crystal; symmetry; system; functional; remark; result; measured
CsH₂SbO₄; P2₁; -; PBE+D3(BJ); doubtful; harmonic mean of the directional hole effective masses 8.207 m0; -
smithsonite (ZnCO3); R-3c; +1.5% biaxial strain in the (0001) plane; GLLB-SC; -; harmonic mean of the directional hole effective masses 1.935 m0; -
W₄STe₇; Pm; -; DFT (LDA); -; harmonic mean of the directional hole effective masses 1.311 m0; -
InGa₂Al₃P₆; Pm; -; DFT-PBE; -; harmonic mean of the directional hole effective masses 0.317 m0; -
PMN; P-3m1; -; DFT-PBE; -; harmonic mean of the directional hole effective masses 0.490 m0; -
Sr₃SeTe₂; P-6m2; -; DFT (r2SCAN); -; harmonic mean of the directional hole effective masses 0.582 m0; -
InGaAlN₃; P3m1; biaxial ε_∥ = +0.75%, (0001) plane; DFT-PBE; -; harmonic mean of the directional hole effective masses 0.506 m0; -
SrAl₂ZrO₆; P4/mmm; -; DFT-PBEsol; -; harmonic mean of the directional hole effective masses 0.771 m0; -
CaSrO₄; I422; -; DFT-PBEsol; -; harmonic mean of the directional hole effective masses 1.143 m0; -
ScInAlN₃; P3m1; biaxial ε_∥ = -0.75%, (10-10) plane; DFT-PBE; -; harmonic mean of the directional hole effective masses 0.694 m0; -
Hf2Sn3O10; R-3m; -; RPBE; -; harmonic mean of the directional hole effective masses 1.610 m0; -
rhombohedral molybdenum(IV) sulfide; -; +2.4% strain along the [11-20] axis, no transverse cell relaxation; r²SCAN+rVV10; -; "harmonic mean of the directional hole effective masses 0.697 m0; E_strained − E_unstrained 6.948 meV per atom; σ (uniaxial, tension positive) 5.128 GPa"; unstrained MoS2 (2H, P63/mmc): hole mass 0.8 m_e (in the basal plane, 20 K, ARPES)
Cd₄Zn₂Se₃Te₃; Cm; -; DFT-PBE; -; harmonic mean of the directional hole effective masses 0.156 m0; -
KLaO₂; R-3m; biaxial ε_∥ = +3.6%, (10-10) plane; DFT-PBE; doubtful; harmonic mean of the directional hole effective masses 1.496 m0; -
Sc2InAl2N5; Immm; +3% uniaxial strain along [100]; DFT (r2SCAN); -; "harmonic mean of the directional hole effective masses 0.590 m0; E_strained − E_unstrained 11.38 meV per atom; σ (uniaxial, tension positive) 11.43 GPa"; -
BaSrZr₂O₆; Cmcm; biaxial ε_∥ = +1.6%, (001) plane; mBJ; doubtful; harmonic mean of the directional hole effective masses 3.889 m0; -
In3Al2N5; R3m; on the lattice of In3Ga2N5; DFT-PBE; -; harmonic mean of the directional hole effective masses 0.184 m0; -
HgCd₃S₄; Pm; P = 4.5 GPa; DFT (r2SCAN); -; harmonic mean of the directional hole effective masses 0.330 m0; -
wurtzite tin monocarbide; P6₃mc; -; optB88-vdW; -; harmonic mean of the directional hole effective masses 0.164 m0; -
gallium monosulfide; R3m; -; PBE+D3(BJ); -; harmonic mean of the directional hole effective masses 0.398 m0; -
magnesium metatitanate; C2/m; biaxial ε_∥ = +1%, (001) plane; DFT-PBE; -; harmonic mean of the directional hole effective masses 2.435 m0; -
scandium orthotantalate; P-4m2; -; LAK; -; harmonic mean of the directional hole effective masses 1.201 m0; -
LaBi₂FeO₆; R3; P = 20 GPa; LAK; doubtful; harmonic mean of the directional hole effective masses 2.058 m0; -
t-zirconium oxide; -; -; WC; doubtful; harmonic mean of the directional hole effective masses 1.495 m0; -
Zn3SeTe2; I-4m2; +2.4% uniaxial strain along [001], other dimensions held; mBJ; -; harmonic mean of the directional hole effective masses 0.331 m0; -
HfZrTi₂O₈; Pm; +2% strain along the [001] axis, no transverse cell relaxation; RPBE; doubtful; harmonic mean of the directional hole effective masses 2.857 m0; -
Mg₃Al₂O₆; R3m; biaxial ε_∥ = -0.8%, (0001) plane; r²SCAN+D4; doubtful; harmonic mean of the directional hole effective masses 4.075 m0; -
LaLuV₂O₈; I-4m2; -; DFT-PBEsol; doubtful; harmonic mean of the directional hole effective masses 1.443 m0; -
orthorhombic magnesium germanium nitride; Pna2₁; +1% uniaxial strain parallel to [010]; DFT-PBE; -; harmonic mean of the directional hole effective masses 0.566 m0; -
HfZrS₄; -; two-dimensional crystal, uniaxial ΔL/L_0 = +2% along the in-plane direction orthogonal to a shortest lattice vector; optB88-vdW; -; "harmonic mean of the directional hole effective masses 0.257 m0; E_strained − E_unstrained 3.805 meV per atom; 2D uniaxial stress σ (positive in tension) 1.576 N/m"; -
PbMgSeTe; R3m; -; r²SCAN+rVV10+SOC; -; harmonic mean of the directional hole effective masses 0.370 m0; -
Mg₂Zn₃O₅; Imm2; -; PBE+D3(BJ); doubtful; harmonic mean of the directional hole effective masses 1.206 m0; -